First-principles data

ZnIn<sub>2</sub>SnP<sub>4</sub> (I-42m, tetragonal) was studied in DFT (r2SCAN), where its ε<sub>∞</sub> (r2SCAN) equals 10.07.
La4CoO8 (Cmmm) was studied in r2SCAN+U (remark: the magnetic order is undecided), where its highest magnetic moment on any atom equals 0.94 μ_B, its net magnetization equals 0.06 T and its energy by which FM order is favored over the best competing order equals 0.0 meV per magnetic atom.
Within hybrid DFT (HSE06), ScSBr (Pmmn, orthorhombic) is found to have a calculated minimum direct energy gap of 3.19 eV.
Within PBEsol+DMFT at 600 K with a fixed double counting and no 4f levels on trivalent Ce, BaCeAu<sub>4</sub>Ge<sub>4</sub> (P4mm, tetragonal) is found to have a proportion of states on the magnetic ions at the poorer edge of the DMFT band gap, defined as 0 if the gap is absent or set by a broad band of 0.00 %.
Within r2SCAN+rVV10, Zn<sub>2</sub>GeSiP<sub>4</sub> (I-4, tetragonal) is found to have a reaction energy for release of solid zinc of 1.06 eV per Zn atom.
Within r2SCAN+rVV10, the (01-12) delafossite CuInO<sub>2</sub> surface (R-3m, rhombohedral) is found to have a surface energy per unit area of 0.97 J/m^2.
Within r2SCAN+U, Mn2GaO2(BO3) (Pbam) is found to have a modulus of rigidity (G) of 62.5 GPa and an E of 167 GPa.
Within DFT (r2SCAN), the (0001) FeCo<sub>6</sub> surface (R-3, rhombohedral) is found to have a surface energy per unit area of 2.43 J/m^2.
Sc<sub>3</sub>Co<sub>2</sub>Al<sub>9</sub> (Immm, orthorhombic) (double counting: fixed, bands: r2scan, kelvin: 600) was studied in r2SCAN+DMFT at 600 K with a fixed double counting, where its proportion of states on the magnetic ions at the poorer edge of the DMFT band gap, defined as 0 if the gap is absent or set by a broad band equals 0.00 %.
RbSnS<sub>3</sub> (P-1, triclinic) was studied in r2SCAN+rVV10, where its net spin moment equals 0.00 μB/atom.
Within r2SCAN+rVV10, CsNdCdTe<sub>3</sub> (Cmcm, orthorhombic) is found to have a heat of formation of -1.32 eV/atom.
Within DFT (PBEsol), ZrTi<sub>2</sub>S (Cmcm, orthorhombic) is found to have a net spin moment of 0.00 μB/atom.
Na2Te (Fm-3m) was studied in hybrid DFT (HSE06), where its calculated minimum direct energy gap equals 2.93 eV.
Al<sub>2</sub>SiS (I-42d, tetragonal) was studied in DFT (r2SCAN), where its cell volume per atom equals 21.6 A^3/atom.
In the lab, PbAs2O6 (P-31m) shows a density of 6.42 g/cm³ (288 K, specific gravity 15/15 C, crystalline salt). PbAs<sub>2</sub>O<sub>6</sub> (P-31m, trigonal) was studied in DFT (r2SCAN), where its volumetric mass density equals 6.57 g/cc, its decomposition energy ΔE<sub>d</sub> (compound minus competing phases) equals -67 meV/atom and its crystal binding energy relative to isolated atoms equals 4.24 eV/atom.
Within DFT (r2SCAN), Bi4Au3O12 (Im-3) is found to have a heat of formation of -0.76 eV/atom.
Within RPBE, TiCoPt (Cmcm, orthorhombic) (compare: mixture) is found to have a V<sub>0</sub> (RPBE) of 14.08 A^3/atom, a ΔE<sub>f</sub> (RPBE) of -0.616 eV/atom and a maximum atomic moment m<sub>max</sub> at the RPBE level of 0.00 μ_B.
CoCu<sub>8</sub> (I4/mmm, tetragonal) was studied in DFT (r2SCAN), where its heat of formation equals 0.06 eV/atom.
Within DFT (r2SCAN), NbNi<sub>15</sub>Sb<sub>4</sub> (P4/mmm, tetragonal) is found to have a bulk modulus B of 190 GPa.
Within r2SCAN+rVV10, the (10-12) Hf<sub>2</sub>Fe<sub>3</sub>Si surface (P6<sub>3</sub>/mmc, hexagonal) is found to have a WF of 3.66 eV.
Within DFT (r2SCAN), the (131) surface of Sc6SbSe5 (C2/m) is found to have a WF of 3.03 eV.
Within DFT (r2SCAN), AlSiCN (Pmc2<sub>1</sub>, orthorhombic) is found to have a heat of formation of -0.77 eV/atom.
Within AFQMC on cohesion (against r2SCAN), low-pressure Mg<sub>3</sub>BN<sub>3</sub> is found to have an AFQMC correction to the cohesive energy of -0.12 eV/atom.
SrCu<sub>2</sub>O<sub>3</sub> (Cmmm, orthorhombic) was studied in r2SCAN+U, where its net spin moment equals 0.00 μB/atom.
the (0 1 1) K<sub>6</sub>Si<sub>2</sub>OS<sub>6</sub> surface (P2<sub>1</sub>/c, monoclinic) was studied in DFT (r2SCAN), where its surface energy per unit area equals 0.30 J/m^2.
Within DFT (r2SCAN), Li<sub>2</sub>SiS<sub>3</sub> (Cmc2<sub>1</sub>, orthorhombic) is found to have a cell volume per atom of 19.6 A^3/atom.
Within DFT (r2SCAN), La<sub>3</sub>PdIn (Pm-3m, cubic) is found to have a bulk modulus B of 43 GPa.
InGeSe (R-3m, rhombohedral) was studied in hybrid DFT (HSE06), where its calculated band gap equals 0.78 eV.
Experimentally, RuGe (P213) has a band gap of 0.15 eV (B20 cubic, ceramic, electrical resistivity). Within DFT (PBEsol), B20 RuGe (P2<sub>1</sub>3, cubic) is found to have a calculated band gap of 0.14 eV.
Within DFT (r2SCAN), the (1 1 1) NdCdIn<sub>2</sub> surface (P4/mmm, tetragonal) is found to have a surface energy per unit area of 0.95 J/m^2.
MgGaVO4 (Imma) was studied in r2SCAN+U, where its volumetric mass density equals 4.68 g/cc and its decomposition energy ΔE<sub>d</sub> (compound minus competing phases) equals 35 meV/atom.
Gd2PtGe2 (C2/m) was studied in DFT (r2SCAN), where its heat of formation equals -1.07 eV/atom.